First-principles data

| Crystal | Symmetry | System | lab value | Theory | Remark | Result |
|---|---|---|---|---|---|---|
| InGa5P2As4 | Pmm2 | - | - | DFT-HSE06 | - | calculated max. energy gap near EF 1.401 eV; calculated highest occupied to lowest unoccupied eigenvalue gap 1.401 eV |
| Hg2Zn5Te7 | R3m | point defect Vac_Hg[0] (site 1 of 2), 42-atom supercell | - | DFT-PBEsol | doubtful: it relaxed to a cell whose proportions differ from the given one's by over 8% | calculated max. energy gap near EF 0.256 eV; calculated highest occupied to lowest unoccupied eigenvalue gap 0.000 eV |
| LiTlCl4 | C2/m | neutral Li interstitial, 36-atom cell | - | HSE06+D3(BJ) | - | calculated max. energy gap near EF 2.345 eV; calculated highest occupied to lowest unoccupied eigenvalue gap 0.000 eV |
| Cd5S2Se3 | Cm | - | - | DFT-HSE06 | - | calculated max. energy gap near EF 1.527 eV; calculated highest occupied to lowest unoccupied eigenvalue gap 1.527 eV |
| In8PoS7Se4 | P1 | pair in the middle configuration | - | DD-r2SCANH | - | calculated max. energy gap near EF 2.875 eV; calculated highest occupied to lowest unoccupied eigenvalue gap 2.875 eV |
| SnS2 | Fd-3m | Mg substituting for Sn, 6.25% Mg | undoped SnS2 (P-3m1): band gap = 2.34 eV (indirect absorption edge at 5-300 K) | DFT-HSE06 | - | calculated max. energy gap near EF 1.415 eV; calculated highest occupied to lowest unoccupied eigenvalue gap 0.276 eV; net magnetic moment of the simulation cell (spin only) 2 μ_B; highest spin magnetic moment among all atomic sites 0.451 μ_B |
| manganese(IV) chloride | C2/c | - | - | DFT-HSE06 | - | calculated max. energy gap near EF 1.703 eV; calculated highest occupied to lowest unoccupied eigenvalue gap 1.703 eV; highest spin magnetic moment among all atomic sites 3.102 μ_B |
| TlMnAsI6 | P312 | - | - | DFT (LDA) | - | calculated max. energy gap near EF 1.200 eV; calculated highest occupied to lowest unoccupied eigenvalue gap 1.200 eV |
| CaLaCuSSe2 | Cmcm | point defect Vac_Cu[0], 36-atom supercell | - | DFT-PBEsol | - | calculated max. energy gap near EF 1.086 eV; calculated highest occupied to lowest unoccupied eigenvalue gap 0.000 eV |
| Al6N5P | P31m | point defect N_Al[0] (site 2 of 3), 36-atom supercell | - | DFT-HSE06 | - | calculated max. energy gap near EF 1.989 eV; calculated highest occupied to lowest unoccupied eigenvalue gap 1.989 eV |
| 3R-YCuO2 | - | point defect P_Cu, 1 in every 13 substituted | undoped YCuO2 (phase not stated): optical gap = 3.5 eV | DFT-HSE06 | - | calculated max. energy gap near EF 2.039 eV; calculated highest occupied to lowest unoccupied eigenvalue gap 2.039 eV; net magnetic moment of the simulation cell (spin only) 2 μ_B; highest spin magnetic moment among all atomic sites 0.496 μ_B |
| willemite-II trisilicon tetranitride | - | point defect S_N, 1 in every 16 substituted | undoped Si3N4 (amorphous): band gap = 5.0 eV (approximate value) | DFT-PBEsol | - | calculated max. energy gap near EF 2.859 eV; calculated highest occupied to lowest unoccupied eigenvalue gap 0.000 eV |